DFT results

When As_S (3-fold site) in a sheet of ordered Bi₂S₁.₅Te₁.₅ (substitution level 1/6) is calculated with revPBE+D3(BJ) (remark: doubtful), the electron work function is 5.56 eV. When Sc substituting for Hf (site 3 of 3) in Hf5Co4Ni (space group P4/mmm) (20% Sc) is calculated with MS2 (remark: doubtful), the DOS near EF (about ±0.4 eV) is 0.592 states/eV per atom, the M_tot per cell is 4.165 Bohr magnetons and the largest local spin magnetic moment μ_spin is 1.342 Bohr magnetons. When Fe3N (P6322) is measured, the ordered moment is 2 μB (powder, for Fe, SQUID magnetometry). We ran TPSS on epsilon-triiron nitride and found that its DOS near EF (about ±0.4 eV) is 0.794 states/eV per atom, its near-EF spin polarization is -46.39 % and its largest local spin magnetic moment μ_spin is 2.123 Bohr magnetons. When SnGe2N4 (space group Pm) is calculated with GGA-PBEsol, the modulus of rigidity (Hill average) is 56.20 GPa, the Hill-averaged Young's modulus is 145.6 GPa, the isotropic Poisson ratio (VRH) is 0.296, the hardness (Vickers, empirical estimate) is 8.486 GPa, the speed of sound (longitudinal, polycrystalline) is 5.879 km/s and the vt (polycrystal) is 3.166 km/s. We ran GGA-PBE on the (010) surface of VW (space group Cmmm) (6.6 Å film) and found that its electron work function is 4.82 eV. We ran GGA-PBEsol on a CuPt-ordered In₀.₅Al₀.₅P(11-20) slab (space group R3m, #160) (thickness t = 4.0 Å) and found that its electron affinity (EA) is 3.77 eV. We ran GGA-PBE on an orthorhombic zinc germanium nitride(1 0 0) slab (space group Pna2₁, #33) (thickness t = 13.8 Å) and found that its surface formation energy is 1.53 J/m^2. When a nanosheet of tetragonal bismuth oxide bromide (space group P4/nmm, #129) (3-layer) is calculated with MACE-MPA-0+D3(BJ) (machine-learned potential), the energy of cleavage is 0.33 J/m^2. When a (110) thin film of intermetallic WMo₂ (~9 Å thick, outermost Mo replaced by Re) is calculated with LDA, the DOS near EF (about ±0.2 eV) is 0.970 states/eV per atom. We ran PBE+D3(BJ) on a nanosheet of monoclinic Bi₂InSbS₆ (space group Cm, #8) (number of layers: 1) and found that its mean nearest-neighbour distance is 2.562 Å, its vertical distance between the top and bottom atoms is 6.959 Å, its lattice constant a is 3.777 Å and its b lattice parameter is 14.10 Å. We ran r2SCAN+rVV10 on an orthorhombic HfZr₂CN₂(0 0 1) slab (space group Immm, #71) (thickness t = 4.9 Å) (remark: doubtful: it includes the strain energy of another functional's geometry) and found that its surface formation energy is 2.94 J/m^2. We ran PW91 on an orthorhombic Ba₆SiGeI₄(0 1 0) slab (space group Fdd2, #43) (thickness t = 10.7 Å) and found that its IP is 2.04 eV. When RuCoNiAl (space group F-43m) is calculated with GGA-PBEsol, the net magnetic moment μ is 0.47 Bohr magnetons per atom. When PdAg3 (space group I4/mmm) is calculated with GGA-PBE, the DOS near EF (about ±0.2 eV) is 0.291 states/eV per atom and the ⟨vF⟩ is 10.03 10⁵ m/s. When Th3B2C3 (space group P2/m) is calculated with SevenNet-l3i5 (machine-learned potential), the atomic volume is 16.2 Å^3/atom. When the (11-20) surface of wurtzite AlN (space group P63mc) (9.3 Å film) is calculated with GGA-PBEsol, the surface formation energy is 2.41 J/m^2. When a β-NaFeO2-type magnesium silicon nitride(0 1 0) slab (thickness t = 16.2 Å) is calculated with GGA-PBE, the IP is 5.48 eV. We ran GGA-PBEsol on MgScInC2 (space group P-4m2) and found that its modulus of rigidity (Hill average) is 38.78 GPa, its Hill-averaged Young's modulus is 101.4 GPa, its elastic stiffness c11 is 136.5 GPa, its elastic stiffness c12 is 95.61 GPa, its elastic stiffness c13 is 26.39 GPa and its elastic stiffness c33 is 217.6 GPa. When trigonal ordered ZnSe₀.₇₅Te₀.₂₅ (space group P3m1, #156) is calculated with RPBE (remark: doubtful: it includes the strain energy of another functional's geometry), the ΔEf is -0.60 eV/atom. We ran PBE+D3(BJ) on orthorhombic WSeTe (space group Pnma, #62) and found that its calculated VBM–CBM gap is 0.81 eV. We ran SCAN on Au_Pt (next to 2 Ag, 4 Al, 4 Cu and 2 Pt) in monoclinic intermetallic Pt₅AgCu₃Al₃ (space group P2/m, #10) (x_Au = 20%) and found that its DOS near EF (about ±0.4 eV) is 0.261 states/eV per atom. We ran GGA-PBEsol on an orthorhombic ordered Mo₀.₇₅W₀.₂₅Si₂(0 1 0) slab (space group Immm, #71) (thickness t = 3.9 Å) and found that its DOS near EF (about ±0.2 eV) is 1.164 states/eV per atom. When Se_Cl in orthorhombic vanadium(III) oxide chloride (space group Pmmn, #59) (25% Se doping, +1.5% biaxial strain in the (001) plane) is calculated with rVV10 (remark: doubtful: the result may have an error that comes from the set-up or the analysis), the largest local spin magnetic moment μ_spin is 1.322 Bohr magnetons. We ran PBEsol+D3(BJ) on a nanosheet of monoclinic SnGeS₂Se₂ (space group P2/m, #10) (3-layer) and found that its IP is 5.74 eV. We ran GGA-PBE on a trigonal ordered In₀.₅Ga₀.₅P(11-20) slab (space group P3m1, #156) (thickness t = 8.1 Å) and found that its IP is 5.43 eV. We ran MACE-MPA-0 (machine-learned potential) on a neutral O interstitial in MgCdS2 (space group R-3m) (28-atom cell, from the pure elements) and found that its E_f is -1.04 eV. We ran PBE+D3 on Pb substituting for In (site 1 of 2) in In2GaAlN4 (space group I-4) (1 in 8) (remark: doubtful) and found that its M_tot per cell is 0.102 Bohr magnetons and its largest local spin magnetic moment μ_spin is 0.017 Bohr magnetons. When a rhombohedral ordered In₀.₅Ga₀.₅N(11-20) slab (space group R-3m, #166) (thickness t = 9.4 Å) is calculated with optB88-vdW (remark: doubtful: it includes the strain energy of another functional's geometry), the surface formation energy is 1.40 J/m^2. In experiments on Ga2O3 (C2/m), the band gap is 4.8 eV (β, 298 K). When β-gallium(III) oxide (space group C2/m, #12) is calculated with PBE0@PBE, the calculated max. energy gap near EF is 4.771 eV and the calculated ε(lowest unoccupied) − ε(highest occupied) is 4.771 eV. We ran GGA-PBEsol on 1T-hafnium disulphide and found that its harmonic average of the effective mass of holes over crystal directions is 0.781 m₀. When Cd_Zn in C15 ZrZn₂ (space group Fd-3m, #227) (substitution level 1/16) is calculated with PET-OMat-S (machine-learned potential), the substitutional energy is 0.60 eV. When V_Si× (site 4 of 5) in trigonal ordered Ge₀.₃₇₅Si₀.₆₂₅ (space group P3m1, #156) (32-atom supercell) is calculated with GGA-PBE (remark: doubtful), the M_tot per cell is 0.336 Bohr magnetons and the largest local spin magnetic moment μ_spin is 0.031 Bohr magnetons.